Calculated properties

DFT (PBE) predicts that PdNiSi<sub>2</sub> (Pmn2<sub>1</sub>, No. 31) (-4.5% axial strain in the [010] direction) has a density of states within about 0.2 eV of the Fermi energy of 0.278 states/eV per atom and a uniaxial tensile stress (negative in compression) of -8.241 GPa.
r2SCAN meta-GGA gives SnGeSi<sub>2</sub>O<sub>8</sub> (P3m1, No. 156) a volume of 20.3 Å^3/atom.
PBE+D3(BJ) predicts that WSnS<sub>3</sub>Te (P3m1, No. 156) has a density of states within about 0.2 eV of the Fermi energy of 0.139 states/eV per atom.
MACE-MPA-0 (machine-learned potential) predicts that Pb<sub>2</sub>Si<sub>6</sub>CGe<sub>7</sub> (P3m1, No. 156) (pressurized to 0.5 GPa) has a volume of 22.3 Å^3/atom.
DFT (PBE) gives Li<sub>3</sub>As (Fm-3m, No. 225) a static dielectric constant ε<sub>0</sub> of 22.2.
DFT-LDA predicts that SrCaTi<sub>2</sub>O<sub>6</sub> (P4/mmm, No. 123) has a volume of 11.3 Å^3/atom.
DFT (PBE) predicts that LaIn<sub>2</sub>Sn (P4/mmm, No. 123) (under biaxial strain of +0.5% in the (110) plane) has a volume of 27.8 Å^3/atom.
PBE+U gives HfGeO4 (Cmmm) a direction-averaged hole mass m<sub>h</sub> (harmonic mean) of 1.733 m_e.
DFT (PBE) gives MgZnHf<sub>2</sub>O<sub>6</sub> (R3, No. 146) a formation energy per atom of -2.90 eV/atom.
PET-MAD-S 1.6 (machine-learned potential) gives Hf<sub>2</sub>TiNb<sub>4</sub>N<sub>7</sub> (Imm2, No. 44) a lowest ω<sub>opt</sub>(Γ) (< 0 if imaginary) of -121.1 1/cm.
DFT-LDA predicts that PbCrO<sub>3</sub> (Pm-3m, No. 221) (remark: not the ground state) has a net magnetization of 0.37 μB/atom.
DFT (PBE) gives hexagonal CdS (pressurized to 2 GPa) a relative change in volume ΔV/V<sub>0</sub> of -3.389 %.
r2SCAN meta-GGA gives Mg<sub>2</sub>CdZnO<sub>4</sub> (P3m1, No. 156) (pressurized to 1.5 GPa) a mean electronic dielectric constant ε<sub>∞</sub> of 3.688.
DFT (PBE) predicts that CoNiSi<sub>2</sub> (P4/mmm, No. 123) has a density of states within about 0.2 eV of the Fermi energy of 0.566 states/eV per atom, a mean Fermi speed of 3.963 10⁵ m/s, a direction-averaged Drude plasma frequency of 5.347 eV, a bare in-plane plasma frequency ω<sub>p</sub>,ab of 5.500 eV, a ħω_p,c of 5.027 eV and a mean ρ<sub>0</sub> × λ over crystal directions of 8.866 10⁻¹⁶ Ω m².
DFT (PBE) gives Sr<sub>3</sub>MgO<sub>4</sub> (P4/mmm, No. 123) a calculated bandgap of 3.05 eV.
r2SCAN meta-GGA predicts that cadmoindite (CdIn<sub>2</sub>S<sub>4</sub>) has a direction-averaged hole mass m<sub>h</sub> (harmonic mean) of 0.991 m_e. In the lab, it shows a hole mass of 0.3 m_e.
HSE06 hybrid DFT gives Ba<sub>2</sub>LaVO<sub>6</sub> (C2/m, No. 12) a calculated direct band gap of 2.991 eV.
r²SCAN+rVV10 gives FeSe (Fm-3m, No. 225) (remark: not the ground state) a net magnetization of 1.95 μB/atom.
GFN1-xTB (tight binding) gives GaP (R-3m, No. 166) a volume of 23.6 Å^3/atom. Measurements on GaP (F-43m) find a volume of 20.24 Å³/atom (diffraction).
DFT-LDA predicts that L11 NiCu (R-3m, No. 166) (under biaxial strain of -2% in the (0001) plane) (remark: doubtful) has a density of states within about 0.2 eV of the Fermi energy of 0.774 states/eV per atom.
DFT (PBEsol) predicts that TaRuN (P4/nmm) has a mass density of 13.90 g/cm^3, a mean nearest-neighbour distance of 2.116 Å, a unit cell dimension a of 2.999 Å, a lattice constant c of 7.868 Å and an avg. 1NN shell distance (Ru site) of 2.098 Å.
DFT (PBE) gives BAl<sub>3</sub>N<sub>4</sub> (Pm, No. 6) a formation energy per atom of -1.16 eV/atom.
GW (G₀W₀@LDA) predicts that antifluorite Rb<sub>2</sub>S (pressurized to 6 GPa) has a calculated bandgap of 3.95 eV.
DFT (PBEsol) predicts that Mn<sub>3</sub>Co<sub>3</sub>In<sub>2</sub>N<sub>2</sub> (Pmmm, No. 47) has a mass density of 8.960 g/cm^3, a mean nearest-neighbour distance of 2.056 Å, a unit cell dimension a of 3.761 Å, a lattice constant b of 3.879 Å, a lattice constant c of 7.612 Å and a ⟨d<sub>NN</sub>⟩ (In site, 12-fold coordination) of 2.698 Å.